Q: What does revPBE give for CaSrRu2O6 in Imm2?
A: The density of states within about 0.2 eV of the Fermi level is 0.450 states/eV per atom, the spin polarisation near the Fermi level is -55.75 % and the largest spin moment on one atom is 1.278 μB.

Task: estimate the DFT-r2SCAN result for GeHfO8Si2 in Pmmm, no. 47.
Answer: formation energy -2.70 eV per atom

Q: What does DFT-r2SCAN give for Fe2BSb in P21 (remark: doubtful: it includes the strain energy of another functional's geometry)?
A: The formation energy is 0.29 eV per atom.

Task: estimate the PET-MAD-S 1.6+D3(BJ) (machine-learned potential) result for AlB5N5P in Cm, no. 8 (shear strain of +0.75% between the [100] and [010] directions).
Answer: energy relative to the unstrained cell 0.198 meV/atom and shear stress 1.236 GPa

Q: What does DFT-PBE give for Sc4AlN5 in I4/mmm (-1% uniaxial strain along [100])?
A: The lattice constant c is 22.14 Å, the density is 4.213 g/cm³, the mean distance to the nearest neighbour is 2.149 Å, the shortest distance from Al to its first shell of neighbours is 2.085 Å, the longest distance from Al to its first shell of neighbours is 2.220 Å and the mean transverse strain is 0.181 %.

Task: estimate the PET-OMat-S (machine-learned potential) result for Sc2Nb2AuAg in P-1 (P-1 order).
Answer: formation energy -0.13 eV per atom

Task: estimate the GFN1-xTB (tight binding) result for InGa3Al2P6 in Cm (+2.4% biaxial strain in the (100) plane).
Answer: volume 23.3 Å³ per atom

Task: estimate the DFT-PBE result for V3Co2NiSi3 in P3m1 (+0.8% uniaxial strain along [1-100]).
Answer: mean transverse strain -0.211 %

Task: estimate the revTPSS result for Mn2PdZn in P4/mmm (on the lattice of Mn2AuZn).
Answer: calculated band gap 0.00 eV

Q: What does DFT-r2SCAN give for iron trigallide in P42/mnm, no. 136 (+2% biaxial strain parallel to (001))?
A: The strain normal to the (001) plane is -2.067 %.

Task: estimate the DFT-PBEsol result for BePPr3Se4 in P-43m, no. 215 (under 2 GPa).
Answer: density of states at the Fermi level 2.940 states/eV per atom, spin polarisation near the Fermi level 100 % and largest spin moment on one atom 1.933 μB

Q: What does DFT-PBE give for t-hafnium dioxide (remark: without LO-TO splitting)?
A: The highest zone-center phonon frequency is 660 cm⁻¹.
Experiment gives HfO2 (P21/c) a highest zone-centre phonon of 773 cm⁻¹ (Raman scattering).